The Sn_Ge[0] defect in ordered Sn₀.₅Ge₀.₅O₂ (Cmmm, #65) (24 atoms per supercell, pure elements as reference) was studied in PBE+D3(BJ), where its formation energy E_f equals -0.21 eV.

Within r2SCAN meta-GGA, Sn3GeS6Se2 (P1) (remark: doubtful) is found to have a hole effective mass m_h* harmonically averaged over directions of 0.834 mₑ.

Within GLLB-SC, the Oᵢ[0] defect in rutile GeO₂ (P4₂/mnm, #136) (biaxially strained by -0.5% in the (001) plane, cell of 24 atoms) is found to have a calculated largest gap near E_F of 3.626 eV and a calculated ε(lowest unoccupied) − ε(highest occupied) of 3.626 eV. Experiment gives undoped GeO2 (rutile, P42/mnm) a band gap of 4.68 eV (10 K, optical absorption).

Within DFT (PBEsol), the Nb_Ti[0] defect (site 2 of 2) in Ti₄NbN₅ (R-3m, #166) (cell size N_atoms = 40) is found to have a mean outward NN displacement Δr around the defect of 0.041 Å and a maximum displacement of a host atom from its unrelaxed position of 0.075 Å.

Within PET-MAD-S 1.6 (machine-learned potential), Mg₃Cd₃Zn₆Se₁₁S (P31m, #157) is found to have a heat of formation of -0.98 eV/atom.

The Te_As defect in B₂NAs (P-4m2, #115) (site fraction 1/8) was studied in DFT-LDA (remark: doubtful: it includes the strain energy of another functional's geometry), where its substitution energy equals 3.95 eV.

AgAlSSe (Cc, #9) was studied in PET-OMAD-S+D3(BJ) (machine-learned potential), where its polycrystalline shear modulus in the Voigt-Reuss-Hill approximation equals 12.22 GPa, its polycrystalline Young's modulus (Hill) equals 34.23 GPa and its maximum zone-centre phonon frequency ω_max of the modelled cell equals 442.7 cm^-1.

Within r2SCAN meta-GGA, the (100) surface of Ti2SiGe3 (C2) (8.7 Å film) is found to have a work function of 4.30 eV.

Within DFT (PBE), the Liᵢ[0] defect in ordered Zr₀.₇₅Hf₀.₂₅O₂ (Amm2, #38) (cell size N_atoms = 24) is found to have a maximum displacement of a host atom from its unrelaxed position of 0.271 Å.

Within DFT-LDA, YBr (P-3m1, #164) is found to have a density of states within about 0.2 eV of the Fermi energy of 1.379 states/eV per atom and a mean Fermi velocity ⟨v_F⟩ of 2.031 10⁵ m/s.

Within DFT (PBE), the (010) surface of Nb2AsP (Cm) (8.5 Å film) is found to have a surface formation energy of 2.41 J m⁻².

The C_N defect (site 7 of 8) in ordered Sn₀.₅Ge₁.₅SiN₄ (Pm, #6) (site fraction 1/16) was studied in DFT (PBEsol), where its calculated largest gap near E_F equals 1.535 eV and its calculated ε(lowest unoccupied) − ε(highest occupied) equals 0.259 eV.

Within DFT (PBEsol), a thin film exposing the (11-20) face of CrNiTe₂ (ca. 8 Å thick, outermost tellurium exchanged for selenium) is found to have a magnetic moment of 0.69 Bohr magnetons per atom.

A sheet of Mg4I5Br3 (Cm) (1 layer) was studied in DFT-LDA, where its electron affinity (EA) equals 2.92 eV.

Within DFT (PBE), Au₃Zn (P-6m2, #187) is found to have a calculated band gap of 0.00 eV.

The (10-10) surface of TaMoN2 (P-3m1) (9.9 Å film) was studied in DFT (PBEsol), where its surface formation energy equals 2.31 J m⁻².

A two-dimensional (2D) nanosheet of ordered Sn₀.₅Ge₀.₅S₂ (P2/m, #10) (1 layer thick) was studied in PET-OMat-S+D3(BJ) (machine-learned potential), where its energy of cleavage equals 0.31 J m⁻².

Within DFT (PBEsol), the (001) surface plane of θ-Al₂O₃ (film 10.9 angstroms in thickness) is found to have a surface formation energy of 1.66 J m⁻². In the lab, Al2O3 (phase not stated) shows a mean surface energy of 0.905 J/m² (face).

A (100) film of Ti2BC (about 9 Å thick (on the ordered crystal's own axes)) was studied in DFT (PBEsol), where its cell length a equals 3.050 Å, its cell parameter along the b axis equals 6.172 Å, its average nearest-neighbour interatomic distance equals 2.000 Å and its vertical height h between the lowest and highest atoms equals 7.348 Å.

Within DFT (PBEsol), the Al_Sn defect (site 2 of 2) in ordered Sn₀.₇₅Ge₀.₂₅O₂ (Cmmm, #65) (site fraction 1/6) (remark: doubtful) is found to have a substitution energy of -1.38 eV.

The (100) surface plane of ordered ZnS₀.₆Se₀.₄ (C2, #5) (film 13.0 angstroms in thickness) was studied in DFT-LDA (remark: doubtful: it includes the strain energy of another functional's geometry), where its surface formation energy equals 1.05 J m⁻².

Within DFT (PBEsol), the (11-20) surface plane of NiAs-type CrTe (P6₃/mmc, #194) (film 4.0 angstroms in thickness) is found to have a magnetic moment of 1.71 Bohr magnetons per atom.

Within DFT-LDA, ordered GaP₀.₅Sb₀.₅ (P3m1, #156) is found to have an atomic volume of 23.6 Å3/atom.

Within PET-OMat-S (machine-learned potential), MnFe3 (R-3m) is found to have a lowest zone-center optical phonon frequency (negative if imaginary) of 108.0 cm^-1.

Within optB88-vdW, ordered Hf₀.₅Ti₀.₅SnS₄ (P1, #1) is found to have a density of states within about 0.4 eV of the Fermi energy of 0.155 states/eV per atom.

The Zn_Al defect in ordered Al₀.₅Ga₀.₅As (P4/mmm, #123) (site fraction 1/8) was studied in DFT (PBE), where its density of states within about 0.4 eV of the Fermi energy equals 0.496 states/eV per atom.

Ag₃Cu₃AlSn (Pm, #6) was studied in DFT (PBE), where its cell length a equals 4.856 Å, its cell parameter along the b axis equals 4.452 Å and its unit-cell parameter c equals 5.948 Å.

The V_O[0] defect (next to 2 Nb, 4 O and 2 Y) in YNbO₄ (P2₁, #4) (cell size N_atoms = 24) was studied in HSE06@PBE, where its calculated largest gap near E_F equals 3.504 eV and its calculated ε(lowest unoccupied) − ε(highest occupied) equals 1.059 eV. In the lab, undoped YNbO4 (C2/c) shows an optical gap of 4.4 eV (luminescence excitation spectrum).

ordered Ge₀.₅Sn₀.₂₅Si₀.₂₅O₂ (Immm, #71) was studied in MACE-MPA-0 (machine-learned potential), where its heat of formation equals -1.98 eV/atom.

Mg2Cd3ZnTe6 (C222) was studied in HSE06 hybrid DFT, where its calculated largest gap near E_F equals 1.968 eV and its calculated ε(lowest unoccupied) − ε(highest occupied) equals 1.968 eV.

The Co_Fe[0] defect in CoFe (P2₁/m, #11) (32-site supercell, μ_Fe at the Fe-rich limit) was studied in MACE-MPA-0 (machine-learned potential), where its formation energy E_f equals 0.13 eV.

Within HSEsol, the (110) surface plane of rock-salt SrTe (Fm-3m, #225) (film 7.0 angstroms in thickness) is found to have an E_vac − E_VBM of 4.27 eV.